Simulation summary

SrSbSe2F [No. 14] by r2SCAN+rVV10 => ρ 5.16 g cm⁻³, formation energy ΔEcp relative to the most competing phases -15 meV per atom, cohesion energy 4.13 eV per atom
HgZn3Te4 [No. 121] by HSE06 => calculated lowest direct bandgap 1.63 eV
ZnAu2Br4 [Ima2], wavelength: 1550 by at 1550 nm, r2SCAN carried to HSE06's gap by Miller's rule => max. d_eff (phase-matched, λ = 1550 nm) 1.49 pm/V, phase-matched figure of merit d_eff²/n³ at 1550 nm 0.30 pm²/V², powder SHG coefficient at 1550 nm 2.08 pm/V, maximum second-order NLO coefficient d with the second harmonic co-polarized with the 1550 nm pump 3.05 pm/V
ScOs2Si2 [I4/mmm] by PBEsol => ω_log 15.5 meV, London penetration depth λL in the clean limit 48 nm, ξ0 (clean limit) 1108 nm, λ⟨ω²⟩ 206 meV²
CsRbBr6 [No. 166] by an independent-particle absorption spectrum (r2SCAN, shifted to HSE06's gap) => double refraction for 589 nm light 1.233, n at 589 nm 2.15, calculated absorption onset relative to the band gap 0.22 eV
Ga3AsO6 [P-3] by r2SCAN+D4 => E_f -1.90 eV per atom
Li7TaO6 [No. 146] by r2SCAN => net spin moment 0.00 μB per atom
Li2Pd3H3 [No. 139] by r2SCAN => α²F-weighted log-average phonon energy from r2SCAN 46.3 meV, London magnetic penetration depth of the defect-free crystal from r2SCAN 45 nm, intrinsic coherence length ξ0 from r²SCAN 319 nm, spread of SC gap Δ(k) over the FS, r2SCAN 132 %, λ⟨ω²⟩ (r2SCAN) 2153 meV², thermodynamic critical magnetic field at 0 K 18 mT
Hg2PO3F [Cm] by HSE06 => calculated energy band gap 3.45 eV
SrCaZr2O6 [No. 105] by r2SCAN => ρ 5.02 g cm⁻³, cohesion energy 6.82 eV per atom
γ-zirconium monohydride [No. 131] by r2SCAN => ρ 5.84 g cm⁻³, formation energy ΔEcp relative to the most competing phases -13 meV per atom, electronic DOS g(EF) 0.44 per eV per atom
NbB12 [No. 225] by r2SCAN => current spin polarization (I_maj − I_min)/(I_maj + I_min) 0.0 %, ωp,min over all directions 6.22 eV, ωp (maximum over directions) 6.22 eV, resistivity–mean free path product 12.0 10⁻¹⁶ Ω m², resistivity × electron MFP, best axis 12.0 10⁻¹⁶ Ω m², ρ × λ (worst-case axis) 12.0 10⁻¹⁶ Ω m²
ZrBe5 [No. 191] by r2SCAN => ρph(300 K) along the best-conducting direction (r2SCAN) 30.42 micro-ohm cm, resistivity anisotropy ρ_max/ρ_min (r2SCAN) 1.04, ρph(77 K) from Ziman's formula with r2SCAN 3.32 micro-ohm cm, phonon-limited (1/ρ)(dρ/dT) at T = 300 K from r2SCAN 0.44 % per K, electron mean free time in the Drude model at 300 K 12.2 fs, r2SCAN plasma frequency 3.59 eV
Li3H [No. 166] by r2SCAN => E_f -0.18 eV per atom
ScCoAl5 [No. 123] by PBEsol => atomic volume 15.8 Å^3/atom
Tc3B4C [P-6m2] by r2SCAN => atomic volume 9.2 Å^3/atom
Hf2Ga [No. 140] by PBEsol => ρ(300 K) for 8 nm × 8 nm wire 26.6 micro-ohm cm
ZnBe(CN2)2 [C222] by HSE06 => calculated energy band gap 4.48 eV
CsMg4Bi3 [P4/mmm] by PBE => calculated lowest direct bandgap 0.68 eV
NaBe4AlP4 [No. 119] by r2SCAN, of the electrons alone, at long wavelengths => linear birefringence 0.212, refractive index 2.809
NiZrTe5 [No. 63] by r2SCAN+rVV10 => ωp,max 4.45 eV, ratio of the largest to the intermediate principal plasma frequency 1.5
CdZrBr6 [No. 163] by HSE06 => calculated lowest direct bandgap 3.60 eV
KAgTe [No. 129] by r2SCAN+rVV10 => calculated energy band gap 1.28 eV
LiPt2Be [P-6m2] by r2SCAN => ρ 12.94 g cm⁻³, formation energy ΔEcp relative to the most competing phases 156 meV per atom, cohesion energy 4.77 eV per atom, electronic DOS g(EF) 0.36 per eV per atom
BaRu2Sb2 [No. 139], element: Sb by r2SCAN+rVV10, harmonic => RMS displacement of Sb along one axis at 298 K (r2SCAN+rVV10) 0.085 angstrom
LiIrBe2 [No. 225] by linear response in PBEsol => electron-phonon mass enhancement parameter λ 0.48
spinel MgRh2O4, temperature: 300 by Boltzmann equation in r2SCAN => r²SCAN-calculated mean κph at 300 K 55.9 W/m-K
Cd2SnAs2 [No. 164] by r2SCAN => net spin moment 0.00 μB per atom
Sr2PtGa [No. 160] by r2SCAN => ρ 5.37 g cm⁻³, formation energy ΔEcp relative to the most competing phases 6 meV per atom, cohesion energy 3.77 eV per atom, electronic DOS g(EF) 0.84 per eV per atom
LaNiSi [I41md] by linear response in PBEsol => electron-phonon mass enhancement parameter λ 0.67; vs measured: electron–phonon coupling constant 0.48 (polycrystal, by McMillan's formula, from Tc and the calorimetric Debye temperature)
RbNaAl2Se4 [No. 97] by r2SCAN+rVV10 => E_f -1.23 eV per atom
Li3CuZn5 [No. 164] by r2SCAN, from the optical spectrum => free-carrier plasma energy 6.11 eV